Computed values

| Compound | System | experiment | Theory | Volume [Å3/atom] |
|---|---|---|---|---|
| gallium nitride GaN | +2.4% uniaxial deformation along [1-100] | unstrained GaN (P63mc): volume 11.52 Å³/atom (diffraction) | GFN1-xTB (tight binding) | 13 |